Calculated properties

formula & space group & theory & remark & result & experiment \\
\hline
PdZrF$_8$ & Cm, #8 & r²SCAN+rVV10 & the magnetic order is undecided & largest atomic moment 0.15 μB; magnetisation 0.00 T; size of the spin polarisation at Fermi level 98 %; lead of parallel spins over the best other order 0.0 meV per magnetic atom & - \\
TiMn$_2$Rh & P4/nmm, #129 & r2SCAN & - & largest atomic moment 3.86 μB; magnetisation 0.16 T; size of the spin polarisation at Fermi level 12 %; lead of parallel spins over the best other order -104 meV per magnetic atom & - \\
SrMn$_2$As$_2$ & Pnma, #62 & r2SCAN & - & largest atomic moment 3.99 μB; magnetisation 0.00 T; lead of parallel spins over the best other order -341 meV per magnetic atom & SrMn2As2 (trigonal CaAl2Si2-type, P-3m1): ordered moment 3.6 μB (for Mn, neutron diffraction) \\
GaV$_2$O$_5$ & C2/c, #15 & r²SCAN+U & - & largest atomic moment 1.42 μB; magnetisation 0.00 T; lead of parallel spins over the best other order -8 meV per magnetic atom & - \\
Mn$_2$VWO$_6$ & P1, #1 & r²SCAN+U & - & largest atomic moment 4.13 μB; magnetisation 0.74 T; lead of parallel spins over the best other order -32 meV per magnetic atom & - \\
MnFe$_5$B$_3$ & P4/mbm, #127 & r2SCAN & - & largest atomic moment 2.83 μB; magnetisation 2.01 T; size of the spin polarisation at Fermi level 38 %; lead of parallel spins over the best other order 15 meV per magnetic atom & - \\
VSe2 & F-43m & r²SCAN+rVV10 & - & largest atomic moment 1.30 μB; magnetisation 0.21 T; size of the spin polarisation at Fermi level 75 %; lead of parallel spins over the best other order 6.8 meV per magnetic atom & - \\
CrTc$_2$O$_2$F$_7$ & C2/c, #15 & HSE06 & - & largest atomic moment 2.43 μB; magnetisation 0.00 T; lead of parallel spins over the best other order -224 meV per magnetic atom & - \\
Cs$_4$Li$_2$Cu$_4$NiAlF$_{24}$ & P2/m, #10 & r²SCAN+U & the magnetic order is undecided & largest atomic moment 1.21 μB; magnetisation 0.02 T; lead of parallel spins over the best other order -57 meV per magnetic atom & - \\
ScCo$_2$Tl & Pmma, #51 & PBEsol & the magnetic order is undecided & largest atomic moment 1.39 μB; magnetisation 0.39 T; size of the spin polarisation at Fermi level 52 %; lead of parallel spins over the best other order 0.0 meV per magnetic atom & - \\
cubic perovskite SrCoO3 & Pm-3m & r2SCAN & - & largest atomic moment 2.28 μB; magnetisation 0.64 T; size of the spin polarisation at Fermi level 62 %; lead of parallel spins over the best other order 34.8 meV per magnetic atom & ordered moment 2.5 μB (cubic perovskite, single crystal, for Co, high-pressure synthesis), saturation moment per atom 0.5 μB (cubic perovskite) \\
BaCoRuH6 & Cc & r²SCANh & - & largest atomic moment 2.27 μB; magnetisation 0.00 T; lead of parallel spins over the best other order -14 meV per magnetic atom & - \\